[r2SCAN+D3(BJ)-ATM] indium gallium aluminum arsenide (InGa2AlAs4) [Amm2, No. 38]: average volume per atom = 23.9 A^3/atom
[DFT (r2SCAN)] Ca3In2O6 [I4/mmm]: average volume per atom = 14.5 A^3/atom
[AM05] TiRu5 [P-62m]: average volume per atom = 13.6 A^3/atom
[HISS+SOC] NaCuInGaTe4 [I-4, No. 82]: average volume per atom = 32.0 A^3/atom
[r2SCAN+SOC] titanium platinum boride (Ti3PtB4) [Pmmm, No. 47]: average volume per atom = 10.3 A^3/atom
[B3LYP] scandium carbide (Sc4C3) [I-43d, No. 220]: average volume per atom = 13.7 A^3/atom
[PET-MAD-S 1.6 (machine-learned potential)] FrNa2AsS4 [I-42m, No. 121], +2.25% biaxial strain in the (100) plane: average volume per atom = 30.3 A^3/atom
[DFT (LDA)] CdAl4P4Te [R3m, No. 160], -2% uniaxial strain along [11-20]: average volume per atom = 21.9 A^3/atom
[r2SCAN-L] MgZnIn intermetallic [P-62m, No. 189]: average volume per atom = 20.2 A^3/atom
[AM05] YCu2Ga3 [P6/mmm]: average volume per atom = 15.9 A^3/atom
[hybrid DFT (HSE06)] CdPbSTe [Pmm2]: average volume per atom = 30.4 A^3/atom
[DFT (LDA)] yttrium gallium phosphide (YGaP2) [P-4m2, No. 115]: average volume per atom = 24.4 A^3/atom
[MACE-MPA-0 (machine-learned potential)] MgLa2Y intermetallic [P4mm, No. 99], +1.6% biaxial strain in the (001) plane: average volume per atom = 32.9 A^3/atom
[hybrid DFT (HSE06)] WFeIrRh intermetallic [I-4m2, No. 119]: average volume per atom = 14.0 A^3/atom
[DFT-PBEsol] Ag2CdSnSe4 [I-42m], +1.5% biaxial strain in the (110) plane: average volume per atom = 27.6 A^3/atom
[r2SCAN+D3(BJ)-ATM] Cd3Hg3Se2Te4 [C222, No. 21]: average volume per atom = 32.8 A^3/atom
[DFT-PBEsol] ZrZnIn intermetallic [P63/mmc, No. 194]: average volume per atom = 19.0 A^3/atom
[DFT-PBEsol] La3GdY4Bi4 intermetallic [C2/m, No. 12]: average volume per atom = 29.3 A^3/atom
[DFT (LDA)] Sc4GaN5 [Immm]: average volume per atom = 10.6 A^3/atom
[LDA+SOC] In2AuAg intermetallic [Fm-3m, No. 225]: average volume per atom = 19.3 A^3/atom
[AM05] zirconium zinc gallium germanide (Zr3ZnGa3Ge2) [P-62m, No. 189]: average volume per atom = 17.0 A^3/atom
[MACE-MPA-0 (machine-learned potential)] magnesium lead tin selenide (MgPb2SnSe4) [C2/m, No. 12], at 3 GPa: average volume per atom = 25.8 A^3/atom
[PBEsol+D3] CuAu-ordered CuAlS2: average volume per atom = 17.8 A^3/atom; vs experiment: CuAlS2 (I-42d): volume = 18.38 Å³/atom (diffraction)
[DFT (r2SCAN)] Al2Cu intermetallic [Pmmm, No. 47]: average volume per atom = 14.2 A^3/atom; vs experiment: Al2Cu (I4/mcm): volume = 14.96 Å³/atom (diffraction)